Calculated properties

Calculations on C2H2N2S2 [Pbca] with rVV10 yield an atomic volume of 14 Å³ per atom. When it is measured, the volume is 14.53 Å³/atom (296 K, diffraction).

With SCAN+rVV10, we obtain for SnGe4SiN8 [I-4] an electron band mass of 0.23 m0.

Calculations on Mg2Cd2SSe3 [P3m1] with DFT (PBEsol) yield a Debye temperature ΘD from the average sound velocity of 213.0 K.

Calculations on delafossite AgInO2 [R-3m] (+3.6% shear strain between [11-20] and [0001]) with BLYP+D3 yield an electron band mass of 0.28 m0.

Calculations on C3H3BrN2O3 [P21/m] (+0.5% biaxial strain in the (100) plane) with HSE06+D3 yield a unit-cell parameter a of 6.797 Å, a b lattice parameter of 6.420 Å, a unit-cell edge length c of 7.070 Å, a ρ_calc of 2.192 g/cm3, a mean nearest-neighbour (NN) spacing of 1.270 Å and a smallest first-neighbour distance of oxygen of 1.221 Å.

With BEEF-vdW, we obtain for NbSn2S2Se4 [P3m1] an atomic volume of 25 Å³ per atom.

With r2SCAN meta-GGA, we obtain for Y5SiS4 [I4/m] an atomic volume of 22 Å³ per atom.

Calculations on CGe14Si [P3m1] with HSE06 hybrid DFT (remark: doubtful: it includes the strain energy of another functional's geometry) yield an E_form of 0.2 eV per atom.

Calculations on NbMoCr2N2 [P4mm] ((001)-plane biaxial strain: -1%) with r2SCAN meta-GGA yield an atomic volume of 11 Å³ per atom.

Calculations on PdCuSn4 [P4/mmm] (ε = +1.5% along [001], all other strain components zero) with PET-OMat-S (machine-learned potential) yield a ΔE vs. the undeformed cell of 1.355 meV per atom and a stress along the uniaxial loading direction (positive for tension) of 1.228 GPa.

With DFT-LDA, we obtain for Mg4Sn2STe5 [P3m1] an E_form of -0.7 eV per atom.

With HSE06+D3(BJ), we obtain for selenium disulphide (SeS2) [R-3m] a calculated band gap Eg of 1.1 eV.

With DFT (PBEsol), we obtain for Ti2WMoCo8 [P3m1] an E_form of -0.2 eV per atom.

Calculations on Fe7Ni3 [C2/m] with DFT (PBEsol) yield a magnetic moment of 1.8 Bohr magnetons per atom. In the lab, Fe0.7Ni0.3 (alloy) shows a saturation moment per atom of 2.272 μB (2 K, mean moment, mainly bcc with minor fcc before annealing).

With mBEEF, we obtain for SrYMg4Pt2 [Amm2] a density of states N(E) averaged over approximately EF ± 0.2 eV of 0.568 states/eV per atom.

With HSE06 hybrid DFT, we obtain for LuZnGe [P63/mmc] (remark: doubtful: it relaxed to a cell whose proportions differ from the given one's by over 8%) a lowest optical phonon frequency at Γ (imaginary shown as negative) of 54.23 cm⁻¹.

Calculations on Co2NiGa3 [P4/mmm] with r2SCAN meta-GGA yield an E_form of -0.3 eV per atom.

With LDA+U, we obtain for Ag2MnSiS4 [I-42m] (spins parallel) a largest atomic spin magnetic moment of 4.447 μB.

Calculations on Ca2PtRhSi2 [P21/m] ((001)-plane biaxial strain: +1.5%, cell clamped out of plane) with rSCAN yield a density of states N(E) averaged over approximately EF ± 0.4 eV of 0.556 states/eV per atom.

Calculations on ordered WS1.5Se0.5 [Cm] ((100)-plane biaxial strain: +2.4%) with SevenNet-0+D3(BJ) (machine-learned potential) yield a ΔE vs. the undeformed cell of 16.03 meV per atom and a ⟨σ∥⟩ (tension positive) of 5.744 GPa.

Calculations on CsH5P2O8 [P-1] ((100)-plane biaxial strain: +1.5%) with GW (G₀W₀@r2SCAN) yield a calculated minimum vertical band gap of 8.891 eV.

With GAM, we obtain for Ti2AlSi2 [Immm] an atomic volume of 14 Å³ per atom.

Calculations on TiAg2Al [Fm-3m] with HSE06 hybrid DFT yield an E_form of 0.0 eV per atom.

Calculations on TiCr2Ga5 [I4/mmm] with r2SCAN meta-GGA (remark: not the ground state) yield a magnetic moment of 0.8 Bohr magnetons per atom.

Calculations on PtSn4 [Ccce] (+0.75% shear deformation between [010] and [001]) with r2SCAN meta-GGA yield a mean nearest-neighbour (NN) spacing of 2.801 Å, a smallest first-neighbour distance of platinum of 2.801 Å and a longest Pt–neighbour distance in the first coordination sphere of 2.818 Å.

Calculations on carbon ditelluride (CTe2) [Pa-3] with MS-PBEl yield a density of states N(E) averaged over approximately EF ± 0.4 eV of 0.499 states/eV per atom.

With r2SCAN+SOC, we obtain for PtAg3 [I4/mmm] (lattice fixed to that of PtZn3) a density of states N(E) averaged over approximately EF ± 0.2 eV of 0.278 states/eV per atom and a Fermi velocity averaged over the Fermi surface of 9.299 10⁵ m/s.

With EAM (force field), we obtain for Co5PtCu [I4mm] a C44 of 95.88 GPa, a VRH Poisson's ratio of 0.353, a longitudinal sound velocity vl (polycrystalline) of 4.679 km/s, a S-wave velocity of the polycrystalline material of 2.230 km/s and a Debye temperature ΘD from the average sound velocity of 328.6 K.

Calculations on a two-dimensional (2D) nanosheet of HfZrTaS6 (under an in-plane biaxial strain of -1.2%) with AM05 yield a density of states N(E) averaged over approximately EF ± 0.2 eV of 0.290 states/eV per atom, a ΔE vs. the undeformed cell of 3.357 meV per atom and an avg. in-plane σ2D (tension > 0) of -1.329 N/m.

Calculations on Rb2Na2AuBr2Cl [P2/m] with PET-OMat-S (machine-learned potential) yield an E_form of -1.4 eV per atom.

With SevenNet-0 (machine-learned potential), we obtain for ZnNi5 [Cmmm] an E_form of -0.1 eV per atom.

Calculations on stibnite diantimony trisulfide [Pnma] ((100)-plane biaxial strain: +1.5%) with HSE06+D3(BJ) yield a calculated minimum vertical band gap of 1.964 eV. When unstrained Sb2S3 (Pnma) is measured, the smallest direct gap is 1.72 eV (single crystal, direct, optical absorption).